Calculated properties

At the HSE06 level, Zn3Ni2CoZr3 (P-62m) shows a volume of 15.7 Å³ per atom.
According to HLE17, Cu2SrSi2 (I4/mmm) has a density of states within about 0.2 eV of the Fermi level of 0.321 states/eV per atom.
According to AFQMC, rock-salt SrO (Fm-3m) has a bulk modulus of 97 GPa. In the lab, it shows a bulk modulus of 91.3 GPa (powder).
At the r²SCAN+D3(BJ)-ATM level, In6NP2As3 (P3m1) (+2% biaxial strain in (0001), no Poisson relaxation) shows an energy relative to the unstrained cell of 9.511 meV/atom and a mean in-plane stress, positive in tension of 2.912 GPa.
According to HSE06, NiHf5 (P4/mmm) has a volume of 20.4 Å³ per atom.
According to PBEsol, NiRhMo6 (Pm-3) has a bulk modulus of 277 GPa.
According to MACE-MPA-0 (machine-learned potential), Ti4N3 (Cmmm) (-1.5% uniaxial strain along [010]) has an energy relative to the unstrained cell of 2.348 meV/atom and a uniaxial stress, positive in tension of -4.639 GPa.
According to SG4, zinc titanium nitride (ZnTiN2) (I-42d) (+4.5% biaxial strain in (001), no Poisson relaxation) has an energy relative to the unstrained cell of 47.41 meV/atom and a mean in-plane stress, positive in tension of 13.19 GPa.
At the rigid-ion Morse (force field) level, Mg4ZnO5 (R-3m) shows a bulk modulus of 172 GPa.
According to PET-OMat-S+D3(BJ) (machine-learned potential), ordered GaI1.5Br0.5 (C2) has a shear modulus (Hill average) of 3.92 GPa, a Young's modulus (Hill average) of 10.37 GPa, a highest zone-centre vibration of the computed cell of 281.6 cm⁻¹, an energy of mixing from GaI2 and GaBr2 in the C2/m structure of 6.789 meV/atom and a Poisson's ratio (Hill average) of 0.321.
According to PBEsol, Hg4SSeTe2 (R3m) (remark: without LO-TO splitting) has a highest zone-center phonon frequency of 235 cm⁻¹.
At the LDA level, FePtAgNi5 (P4/mmm) shows a density of states within about 0.2 eV of the Fermi level of 1.225 states/eV per atom, a spin polarisation near the Fermi level of -57.34 % and a largest spin moment on one atom of 2.762 μB.